DFT results

Calculations on Na2Cu2TiTe4 [C2/m] with LDA yield a theoretical bandgap of 0.00 eV. Measurements on AgAlTe2 (I-42d) find a band gap of 2.35 eV. Calculations on AgAlTe2 [P3m1] with LDA yield a theoretical bandgap of 0.00 eV. Calculations on RbCaSbI6 [P312] with DD-r2SCANH yield a theoretical bandgap of 4.15 eV. With PBEsol, we obtain for the Ca-La-Mg compound CaLa₂Mg [P4/mmm] (on the lattice of CaLa2Zn) a theoretical bandgap of 0.00 eV. Calculations on Zn₃MgSe₂Te₂ [P3m1] (on the lattice of CdZn3Se2Te2) with r2SCAN yield a theoretical bandgap of 0.95 eV. Calculations on rubidium magnesium indium bromide (RbMgInBr₆) [P312] (on the lattice of RbCdInBr6) with HSE06 yield a theoretical bandgap of 3.96 eV. Calculations on HfSH₂ [I4mm] with LDA+SOC yield a theoretical bandgap of 0.34 eV. Calculations on HfSn3SSe7 [P3m1] (-2.4% biaxial strain in the (0001) plane) with HSE06+D3(BJ) yield a theoretical bandgap of 0.76 eV. With DD-PBE0, we obtain for ordered Cd₀.₈₇₅Hg₀.₁₂₅Te [P3m1] a theoretical bandgap of 1.02 eV. With B3PW91, we obtain for Ag2CdSnSe4 [I-42m] a theoretical bandgap of 0.97 eV. Calculations on titanium tin carbide (TiSn₃C₄) [P3m1] with HSE06 yield a theoretical bandgap of 1.49 eV. Calculations on NaMgAsO4 [I-4] (at 10 GPa) with PBEsol yield a theoretical bandgap of 4.19 eV. In the lab, unstrained SnS (orthorhombic, Pnma) shows a band gap of 1.1 eV (approximate). With HISS, we obtain for orthorhombic SnS [Pnma] (-1% uniaxial strain along [001]) a theoretical bandgap of 1.53 eV. With PBEsol, we obtain for NiRhCu8 [P2/m] a theoretical bandgap of 0.00 eV. Calculations on the Ca-Cu-Sn compound Ca₂Cu₂Sn [Cmmm] with LDA (remark: doubtful: it relaxed to a cell whose proportions differ from the given one's by over 8%) yield a theoretical bandgap of 0.00 eV. With DD-RSH-CAM, we obtain for Al₄CO₄ [Cmc2₁] (+2.25% uniaxial strain along [001]) a theoretical bandgap of 6.55 eV. With HSEsol, we obtain for Pt2CuIn [Fm-3m] a theoretical bandgap of 0.00 eV. With vdW-DF3-opt1, we obtain for Al₄InAsSb₄ [R3m] a theoretical bandgap of 0.35 eV. With HSE12s, we obtain for the Sc-Co-Ag compound Sc₂CoAg [P4/mmm] a theoretical bandgap of 0.00 eV. As measured, CuLa2SbS5 (Ima2) has a band gap of 2.06 eV. With LDA, we obtain for CuLa₂SbS₅ [Ima2] a theoretical bandgap of 1.52 eV. Calculations on AgSCO₃F₃ [R-3] with r2SCAN+D3(BJ) yield a theoretical bandgap of 3.34 eV. With LDA, we obtain for Al₂InPAs₂ [P3m1] a theoretical bandgap of 0.78 eV. With PBEsol+DMFT, we obtain for the Co-Ni compound Co₄Ni [Immm] (-1.2% biaxial strain in the (100) plane) a theoretical bandgap of 0.00 eV. Calculations on the Zr-Cu-Zn compound Zr₂CuZn [P4/mmm] with HSE06 yield a theoretical bandgap of 0.00 eV.